r2SCAN meta-GGA gives In7Te10 [R32] (at 1.5 GPa) an average volume per atom of 35 A^3/atom. As measured, In7Te10 (R32) at ambient pressure has a volume of 35.52 Å³/atom (diffraction).
PET-OMat-S (machine-learned potential) predicts that UNi5 [F-43m] (+1.5% biaxial strain in the (111) plane) has an average volume per atom of 13 A^3/atom.
vdW-DF3-opt1 predicts that LaPdAl5 [P4/mmm] has an average volume per atom of 19 A^3/atom.
DFT (PBEsol) predicts that PdAgSb4 [P4/mmm] has an average volume per atom of 25 A^3/atom.
r2SCAN meta-GGA predicts that LaYBi2 [P4/mmm] has an average volume per atom of 34 A^3/atom.
DFT (PBEsol) predicts that AgCu2O4 [P2/m] has an average volume per atom of 12 A^3/atom.
PET-OMat-S (machine-learned potential) gives MgMnRu4Ga2 [P4/mmm] (P4/mmm order with 33% unlike pairs) an average volume per atom of 14 A^3/atom.
HSE06 hybrid DFT gives CrAu5 [Pm] an average volume per atom of 17 A^3/atom.
DFT (PBEsol) predicts that TaCu8 [I4/mmm] has an average volume per atom of 12 A^3/atom.
HSE06+D3 gives AlInTe3 [R3m] an average volume per atom of 32 A^3/atom.
vdW-DF3-opt2 predicts that GaGeS3 [P-31m] has an average volume per atom of 21 A^3/atom.
r2SCAN meta-GGA predicts that Cd2Hg4S3Se3 [P3m1] has an average volume per atom of 28 A^3/atom.
HSE06 hybrid DFT gives Ti6Co5Ir [Immm] (+2% uniaxial strain along [010]) an average volume per atom of 14 A^3/atom.
Stillinger-Weber (force field) gives Cd2Zn4STe2Se3 [Cm] (-1% biaxial strain in the (001) plane) an average volume per atom of 25 A^3/atom.
PET-OMat-S (machine-learned potential) predicts that Ta3Co3Cu4 [P3m1] has an average volume per atom of 14 A^3/atom.
MACE-MPA-0 (machine-learned potential) predicts that Pb2Cu2ZnO2S2 [I4/mmm] has an average volume per atom of 17 A^3/atom.
MACE-MPA-0 (machine-learned potential) predicts that TiW2CrN2 [P4mm] has an average volume per atom of 11 A^3/atom.
HSE06 hybrid DFT predicts that Zr3Te2Se [R32] has an average volume per atom of 22 A^3/atom.
r2SCAN meta-GGA predicts that YNi2TaO6 [R3] has an average volume per atom of 11 A^3/atom.
r²SCAN+D3(BJ) gives ZrSnPtSe3Te3 [Cm] (+2.4% biaxial strain in the (100) plane) an average volume per atom of 27 A^3/atom.
HSE06 hybrid DFT predicts that Mo6Al7 [R-3m] has an average volume per atom of 15 A^3/atom.
DFT (PBEsol) gives Zr2Co2Li [Immm] (-2% uniaxial strain along [010]) an average volume per atom of 15 A^3/atom.
MS1 gives Sc2TlSe [R3m] an average volume per atom of 23 A^3/atom.
DFT (PBEsol) predicts that Mn3Co2Ni7 [Pmmm] has an average volume per atom of 11 A^3/atom.